When Ge3Si3N8 [Cc] (at 10 GPa) is calculated with DFT (PBE), the mean atomic volume is 11.1 Å³ per atom.

When MoCoAl10 [R-3, No. 148] (under biaxial strain of +1.6% in the (0001) plane) is calculated with EAM (force field) (remark: doubtful: it relaxed to a cell whose proportions differ from the given one's by over 8%), the mean atomic volume is 16.6 Å³ per atom.

When AlBNAs [R3m, No. 160] (under biaxial strain of -2.25% in the (0001) plane) is calculated with DFT (PBEsol), the mean atomic volume is 11.9 Å³ per atom.

When ordered MoS0.5Se1.5 [P3m1, No. 156] is calculated with PBE+D3(BJ), the mean atomic volume is 19.1 Å³ per atom.

When lithium niobate-type MgTiO3 is calculated with DFT (PBE), the mean atomic volume is 10.5 Å³ per atom. Experiment gives MgTiO3 (R-3) a volume of 10.25 Å³/atom (diffraction).

We ran DFT (PBEsol) on Ag2MgHgAs2S6 [P1] (+1.5% uniaxial strain along [100]) and found that its mean atomic volume is 21.0 Å³ per atom.

We ran rigid-ion Morse (force field) on 2H-ScCuO2 [P63/mmc] and found that its mean atomic volume is 12.7 Å³ per atom. When it is measured, the volume is 12.78 Å³/atom (11 K, diffraction).

When ordered Sc0.5In0.5N [P4/mmm, No. 123] is calculated with RPBE, the mean atomic volume is 12.5 Å³ per atom.

We ran DFT (PBEsol) on matlockite-type BaFCl and found that its mean atomic volume is 22.7 Å³ per atom. In experiments on it, the volume is 23.56 Å³/atom (diffraction).

We ran SevenNet-l3i5 (machine-learned potential) on Ni2GaBi [Pmn21, No. 31] (+1.5% axial strain in the [001] direction) and found that its mean atomic volume is 16.1 Å³ per atom.

We ran DFT (PBEsol) on Ag3Cu4Al3 [P3m1, No. 156] (under biaxial strain of +4.5% in the (0001) plane) and found that its mean atomic volume is 14.9 Å³ per atom.

When BiRuO3 [R3c, No. 161] is calculated with SevenNet-l3i5 (machine-learned potential), the mean atomic volume is 12.8 Å³ per atom.

When Pb2SnTiO6 [Fm-3m, No. 225] (1.5 GPa) is calculated with SevenNet-0+D3(BJ) (machine-learned potential), the mean atomic volume is 12.9 Å³ per atom.

When ordered Sc0.5Al0.5N [P4/mmm, No. 123] (under biaxial strain of -0.8% in the (100) plane) is calculated with DFT (PBEsol), the mean atomic volume is 9.8 Å³ per atom.

We ran SevenNet-0 (machine-learned potential) on ZrSnGe2O8 [Cmmm, No. 65] and found that its mean atomic volume is 11.3 Å³ per atom.

When MnFeSi [P63/mmc] is calculated with DFT (PBEsol), the mean atomic volume is 11.1 Å³ per atom.

When ZnSiN2 [P3m1, No. 156] (under biaxial strain of +0.75% in the (0001) plane) is calculated with MACE-MPA-0 (machine-learned potential), the mean atomic volume is 11.0 Å³ per atom.

When WVS4 [P-6m2, No. 187] (under biaxial strain of -1% in the (0001) plane) is calculated with PBE+D3(BJ), the mean atomic volume is 16.7 Å³ per atom.

When TaMo3CN [Cm, No. 8] (under biaxial strain of +1.5% in the (001) plane) is calculated with PET-OMat-S (machine-learned potential), the mean atomic volume is 12.8 Å³ per atom.

We ran PET-MAD-S 1.6 (machine-learned potential) on 2H-Si and found that its mean atomic volume is 20.2 Å³ per atom. As measured, Si (Fd-3m) has a volume of 20.02 Å³/atom (298 K, diffraction).

We ran GFN1-xTB (tight binding) on CaF2-type CoSi2 (under biaxial strain of +2% in the (001) plane) and found that its mean atomic volume is 13.9 Å³ per atom. In experiments on unstrained CoSi2 (Fm-3m), the volume is 12.87 Å³/atom (diffraction).

When MoAg [Cmmm] (-2.4% biaxial strain in the (100) plane) is calculated with PET-OMat-S (machine-learned potential), the mean atomic volume is 16.3 Å³ per atom.

We ran DFT-LDA on PbSiGe2 [P3m1, No. 156] and found that its mean atomic volume is 25.9 Å³ per atom.

When KGdSeTe [R3m] (+1.5% biaxial strain in the (0001) plane) is calculated with DFT (PBE), the mean atomic volume is 34.0 Å³ per atom.

When SnTi3Te8 [P-4, No. 81] is calculated with SevenNet-0 (machine-learned potential) (remark: doubtful: it relaxed to a cell whose proportions differ from the given one's by over 8%), the mean atomic volume is 28.9 Å³ per atom.

We ran DFT-LDA on hcp Rh [P63/mmc, No. 194] and found that its mean atomic volume is 13.3 Å³ per atom. Experiment gives Rh (Fm-3m) a volume of 13.75 Å³/atom (diffraction).

When L12 FeAu3 is calculated with DFT (PBEsol) (remark: not the ground state), the mean atomic volume is 16.0 Å³ per atom.

When Ta3Mo2CrN6 [P3m1, No. 156] (under biaxial strain of +0.5% in the (0001) plane) is calculated with DFT (PBEsol), the mean atomic volume is 10.0 Å³ per atom.

We ran PET-OMAD-S (machine-learned potential) on delafossite CuInO2 (under biaxial strain of +0.75% in the (0001) plane) and found that its mean atomic volume is 13.8 Å³ per atom. In experiments on unstrained CuInO2 (R-3m), the volume is 13.60 Å³/atom (diffraction).

When LiInTe2 [P3m1, No. 156] (under biaxial strain of +2.25% in the (0001) plane) is calculated with DFT (PBEsol), the mean atomic volume is 32.9 Å³ per atom.

When Cd3PAs [P3m1, No. 156] (2 GPa) is calculated with DFT (PBEsol), the mean atomic volume is 21.1 Å³ per atom.

We ran r2SCAN meta-GGA on Cu3Sn [P63/mmc, No. 194] (+3% axial strain in the [1-100] direction) and found that its mean atomic volume is 14.2 Å³ per atom. As measured, unstrained Cu3Sn (Cmcm) has a volume of 14.29 Å³/atom (293 K, diffraction).